| Compound | Space group | Case | Functional | Calculated widest gap near the Fermi level [eV] | Calculated gap between filled and empty levels [eV] | measured |
|---|---|---|---|---|---|---|
| MnTiO3-II | - | - | LAK | 1.409 | 1.409 | - |
| defect chalcopyrite In2ZnSe4 | - | point defect Pb_In (site 2 of 2), under -1% of biaxial strain in the (001) plane, 1 in 10 | DFT (r2SCAN) | 0.929 | 0.000 | undoped In2ZnSe4 (defect chalcopyrite, I-4): band gap 1.82 eV (298 K) |
| Na2LiSbO4 | P-6m2 | under -1% of biaxial strain in the (0001) plane (on the ordered crystal's own axes) | SCAN | 0.249 | 0.000 | - |
| SbSBr | Pnma, No. 62 | point defect Pb_Sb, 25% Pb | DFT (LDA) | 1.484 | 0.000 | undoped SbSBr (Pnma): band gap 2.22 eV |
| InAl3N4 | P-43m, No. 215 | point defect Al_In⁰, 32-atom cell | HSE06@PBE | 3.825 | 3.825 | - |
| Ga6P5As | Pm, No. 6 | - | HSE06@PBE | 2.107 | 2.107 | - |
| PbF2 | Immm, No. 71 | point defect O_F, under +1.6% of biaxial strain in the (110) plane, 25% O | DFT (PBEsol) | 1.456 | 0.000 | undoped PbF2 (phase not stated): band gap 5.8 eV (300 K) |
| SiGe5N8 | Pm, No. 6 | point defect Va_N⁰ (site 4 of 8), 28-atom cell | DFT (LDA) | 0.592 | 0.000 | - |